Calculated properties

AM05 run on tetragonal Na3PS4 (P-421c) finished: lattice constant a = 6.978 Å, lattice constant c = 7.119 Å; vs experiment: a = 6.952, c = 7.076 Å (tetragonal)
AM05 run on tetragonal LiBa4Ga5Se12 (P-421c) finished: lattice constant a = 13.668 Å, lattice constant c = 6.505 Å; vs experiment: a = 13.591, c = 6.515 Å (93 K, diffraction)
RPBE run on α-MnMoO4 (C2/m) finished: lattice constant a = 10.715 Å, lattice constant b = 9.776 Å, lattice constant c = 7.238 Å, cell angle β = 105.47 degrees; vs experiment: a = 10.469, b = 9.516, c = 7.143 Å (single crystal, single-crystal X-ray diffraction, on the paper's own axes)
DFT (PBE) run on tetragonal iron trigallide (P42/mnm) finished: lattice constant a = 6.268 Å, lattice constant c = 6.577 Å; vs experiment: a = 6.267, c = 6.56 Å (tetragonal, powder XRD)
DFT (r2SCAN) run on cubic zinc disulfide (Pa-3) finished: lattice constant a = 5.951 Å; vs experiment: a = 5.954 Å (pyrite, synthesized under high pressure)
revPBE+D3 run on tetragonal Zr2Ag (I4/mmm) finished: lattice constant a = 3.163 Å, lattice constant c = 12.131 Å; vs experiment: a = 3.253 Å (C11b)
DFT (PBEsol) run on ZnB12O14(OH)10 (P21/c) finished: lattice constant a = 11.466 Å, lattice constant b = 8.588 Å, lattice constant c = 8.664 Å, cell angle β = 101.76 degrees
HSE06+D3 run on ZnCr2Se4 (Fd-3m) (remark: D3 may have made this false) finished: lattice constant a = 10.379 Å; vs experiment: a = 10.486 Å (cubic spinel, 50 K, synchrotron X-ray powder diffraction)
r²SCAN+D4 run on Ag2MoI4O14 (C2/c) finished: lattice constant a = 12.497 Å, lattice constant b = 5.635 Å, lattice constant c = 17.385 Å, cell angle β = 99.35 degrees
DFT (r2SCAN) run on mercury indium sulfide thiospinel finished: lattice constant a = 10.951 Å; vs experiment: a = 10.812 Å (spinel)
MS2 run on hexagonal cesium manganese bromide (P63/mmc) finished: lattice constant a = 7.696 Å, lattice constant c = 6.440 Å; vs experiment: a = 7.618, c = 6.519 Å (diffraction)
r²SCAN0 run on tetragonal copper zinc germanium selenide (I-4) finished: lattice constant a = 5.611 Å, lattice constant c = 11.033 Å; vs experiment: a = 5.607, c = 11.04 Å (powder XRD)
vdW-DF-cx run on tetragonal Nb5Ge3 finished: lattice constant a = 10.133 Å, lattice constant c = 5.106 Å; vs experiment: a = 10.148, c = 5.152 Å (α, Mo5Si3 type)
PBE0 run on cubic Ni2TiIn (Fm-3m) finished: lattice constant a = 6.064 Å; vs experiment: a = 6.099 Å (Cu2MnAl type)
PBE0 run on IrSe2 (Pnma) finished: lattice constant a = 20.945 Å, lattice constant b = 3.754 Å, lattice constant c = 5.949 Å; vs experiment: a = 20.94, b = 3.74, c = 5.93 Å (diffraction, on the paper's own axes)
revTPSS run on rocksalt ytterbium monosulfide (Fm-3m) finished: lattice constant a = 5.503 Å; vs experiment: a = 5.68 Å
PBE+D3 run on D03 Fe3Ga (Fm-3m) finished: lattice constant a = 5.699 Å; vs experiment: a = 5.812 Å
OFR2 run on tetragonal Hf3Ge2 (P4/mbm) finished: lattice constant a = 7.084 Å, lattice constant c = 3.670 Å; vs experiment: a = 7.06, c = 3.72 Å (U3Si2 type)
BLYP run on OsGe2 (C2/m) finished: lattice constant a = 9.224 Å, lattice constant b = 3.232 Å, lattice constant c = 7.899 Å, cell angle β = 119.28 degrees
LAK run on calcium metagermanate perovskite (Pnma) finished: lattice constant a = 5.329 Å, lattice constant b = 7.492 Å, lattice constant c = 5.297 Å; vs experiment: a = 5.269, b = 7.445, c = 5.261 Å (diffraction, on the paper's own axes)
DFT (LDA) run on NbF5 (C2/m) finished: lattice constant a = 9.241 Å, lattice constant b = 13.988 Å, lattice constant c = 4.801 Å, cell angle β = 98.69 degrees; vs experiment: a = 9.486, b = 14.297, c = 4.989 Å (single crystal, 100 K, single-crystal XRD, on the paper's own axes)
DFT (PBEsol) run on tetragonal Sr3Cu2Sc2O5S2 (I4/mmm) finished: lattice constant a = 4.041 Å, lattice constant c = 25.603 Å; vs experiment: a = 4.076, c = 25.985 Å (diffraction)
revTPSS run on monoclinic Rb4Ge(P2S6)2 (C2/c) finished: lattice constant a = 12.729 Å, lattice constant b = 8.341 Å, lattice constant c = 24.069 Å, cell angle β = 101.64 degrees
rVV10 run on gamma′-tetrairon nitride (Pm-3m) finished: lattice constant a = 3.808 Å; vs experiment: a = 3.8 Å (γ' (cubic))